Calculated properties

Q: What does DFT (PBEsol) give for ordered CdS0.5Se0.5 (space group Cm) (50% unlike-species pairs, Cm ordering) (remark: doubtful: it includes the strain energy of another functional's geometry)?
A: The energy of formation is -0.6 eV/atom.

Task: estimate the MACE-MPA-0 (machine-learned potential) result for ordered Mg0.25Cd0.25Zn0.5O (space group P3m1) (+0.75% biaxial strain parallel to (0001)).
Answer: energy relative to the unstrained cell 0.717 meV/atom and mean in-plane stress, positive in tension 1.127 GPa

Task: estimate the DFT-LDA result for PtCu3 (space group Pm-3m).
Answer: energy of formation -0.1 eV/atom
Measurements on it find a formation enthalpy of -43.2 kJ/mol.

Q: What does r2SCAN meta-GGA give for ScTe (space group P63/mmc)?
A: The lattice constant a is 4.136 Å, the lattice constant c is 13.77 Å, the density is 5.619 g/cm³, the mean distance to the nearest neighbour is 2.923 Å, the shortest distance from Sc to its first shell of neighbours is 2.902 Å and the longest distance from Sc to its first shell of neighbours is 2.986 Å.
Experiment gives it a = 4.097, c = 13.602 Å (293 K, diffraction). Experiment gives ScTe (hexagonal, P63/mmc) a density of 5.65 g/cm³ (298 K).

Task: estimate the DFT (PBEsol) result for ScTaO4 (space group Cmc2_1) (remark: doubtful).
Answer: mean electron mass 2.10 m_e

Q: What does PBE+D3 give for inverse spinel Mg2SnO4 (space group Imma) ([010]–[001] shear strain: +3%)?
A: The energy relative to the unstrained cell is 3.171 meV/atom and the shear stress is 2.810 GPa.

Task: estimate the PBE+U result for Sr4VTaO8 (space group Cmmm).
Answer: largest spin moment on one atom 1.820 μB

Task: estimate the r2SCAN meta-GGA result for TaVN2 (space group P-6) (at 4.5 GPa).
Answer: density of states within about 0.4 eV of the Fermi level 0.218 states/eV per atom